Computed values

## AuIn [P4/mmm]
PBE results
remark: doubtful
average band velocity magnitude at E<sub>F</sub>: 9.637 10⁵ m/s

## GePb<sub>3</sub> [P-4m2], under an applied pressure of 1 GPa
SCAN results
remark: doubtful
average band velocity magnitude at E<sub>F</sub>: 6.079 10⁵ m/s

## NaBiTe<sub>2</sub> [P4/mmm]
rSCAN results
remark: doubtful
average band velocity magnitude at E<sub>F</sub>: 3.339 10⁵ m/s

## L11 NiCu
PBE results
average band velocity magnitude at E<sub>F</sub>: 3.582 10⁵ m/s
largest atomic spin magnetic moment: 0.178 μ_B

## BiSb [P6<sub>3</sub>mc]
PBE results
average band velocity magnitude at E<sub>F</sub>: 3.481 10⁵ m/s

## B1 CdSe
PBEsol results
average band velocity magnitude at E<sub>F</sub>: 4.374 10⁵ m/s
arithmetic mean of the Voigt and Reuss shear moduli: 30.51 GPa
Young's modulus (Voigt–Reuss–Hill average): 80.20 GPa
elastic stiffness c11: 125.9 GPa
elastic stiffness c12: 45.00 GPa
elastic stiffness c44: 25.24 GPa
observed: CdSe (P63mc): shear modulus 15.3 GPa, Young's modulus 42.17 GPa (polycrystal, 295 K, from pulse-echo speeds of sound)

## In<sub>3</sub>Ga [Cmmm], -4.5% biaxial strain in (100), no Poisson relaxation
r²SCAN results
remark: doubtful
average band velocity magnitude at E<sub>F</sub>: 11.99 10⁵ m/s
strain energy: 38.33 meV/atom

## Au<sub>3</sub>Sn [Pm-3m]
PBEsol results
remark: doubtful
average band velocity magnitude at E<sub>F</sub>: 8.593 10⁵ m/s
polycrystalline shear wave velocity: 0.600 km/s
Debye temperature derived from elastic moduli: 77.14 K